Calculated properties

Ag₃HfS₄ (No. 215) was studied in HISS, where its Poisson's ratio (Voigt–Reuss–Hill average) equals 0.311, its v_L (polycrystal) equals 2.813 km/s, its speed of sound (shear waves, polycrystal) equals 1.474 km/s and its elastic Debye temperature θ_D equals 159.1 K.
La₃Ca (No. 187) was studied in r²SCAN-L, where its ΔE_f equals 0.04 eV per atom.
Within DFT (r2SCAN), InScY4Sb6 (Cm) is found to have a mass per unit volume of 4.843 g/cc, an average nearest-neighbor distance of 2.931 Å, a lattice parameter a of 15.30 Å, a unit-cell parameter b of 5.074 Å, a c-axis lattice parameter of 11.01 Å and a β (conventional cell) of 91.50 degrees.
Within SevenNet-0 (machine-learned potential), ZnMgKBO₃Br₂ (No. 146) is found to have a ΔE_f of -2.07 eV per atom.
Within PET-MAD-S 1.6 (machine-learned potential), AlB₄N₅ (No. 119) is found to have an elastic constant C44 of 299.4 GPa, a Poisson's ratio (Voigt–Reuss–Hill average) of 0.165, an empirical-model Hv of 41.31 GPa, a v_L (polycrystal) of 13.98 km/s, a speed of sound (shear waves, polycrystal) of 8.858 km/s and an elastic Debye temperature θ_D of 1540 K.
PdNa₂O₂ (No. 36) was studied in MACE-MPA-0 (machine-learned potential), where its atomic volume equals 13.6 Å³ per atom.
Within EAM (force field), Ti3Mo (Immm) is found to have a Voigt–Reuss–Hill shear modulus of 52.66 GPa, a VRH-averaged elastic modulus E of 139.6 GPa, a Poisson's ratio (Voigt–Reuss–Hill average) of 0.325, a v_L (polycrystal) of 5.914 km/s, a speed of sound (shear waves, polycrystal) of 3.011 km/s and an elastic Debye temperature θ_D of 389.8 K. As measured, Ti0.75Mo0.25 (alloy, bcc (β), Im-3m) has a Debye temperature of 320 K (calorimetric, low-temperature specific heat).
VNb₂Ti (No. 216) was studied in DFT (r2SCAN), where its atomic volume equals 16.6 Å³ per atom.
Ta₂Se (No. 129) (-2.4% uniaxial strain along [110]) was studied in DFT (PBEsol), where its mean density of states in a window of roughly ±0.2 eV centred on E_F equals 0.685 states/eV per atom.
Within PET-MAD-S 1.6 (machine-learned potential), AgRuHfY (No. 99) is found to have a Voigt–Reuss–Hill shear modulus of 49.76 GPa, a VRH-averaged elastic modulus E of 127.9 GPa, an elastic constant C11 of 205.3 GPa, an elastic constant C12 of 50.87 GPa, an elastic constant C13 of 63.44 GPa and an elastic constant C33 of 138.0 GPa.
Ga₃NAs₂ (No. 156) (+2.4% biaxial strain in the (10-10) plane, other dimensions held) was studied in MACE-MPA-0 (machine-learned potential) (remark: without LO-TO splitting), where its highest phonon wavenumber at q = 0 (without LO–TO splitting) equals 488 cm^-1.
Within hybrid DFT (HSE06), ScYO₂ (No. 166) is found to have a theoretical bandgap of 0.00 eV.
Within DFT (PBEsol), TaRbO₃ (No. 221) is found to have an atomic volume of 13.0 Å³ per atom. Experimentally, TaRbO3 (C2/m) has a volume of 16.53 Å³/atom (diffraction).
InLaN (No. 129) was studied in DFT (LDA), where its theoretical bandgap equals 0.00 eV.
Within DFT (r2SCAN), AgTeF₆ (No. 225) (+2.4% biaxial strain in the (111) plane) is found to have a lattice parameter a of 8.624 Å, a mass per unit volume of 3.630 g/cc, an average nearest-neighbor distance of 2.030 Å, a shortest F–neighbor distance in the first coordination shell of 1.987 Å, a largest F–ligand distance in the first coordination shell of 1.987 Å and a strain component in the direction normal to (111) of -4.217 %.
Si₂S₃O (No. 5) (+1% biaxial strain in the (010) plane) was studied in DFT (PBEsol), where its strain energy per atom equals 1.027 meV per atom and its mean in-plane stress σ_∥ (positive = tensile) equals 0.803 GPa.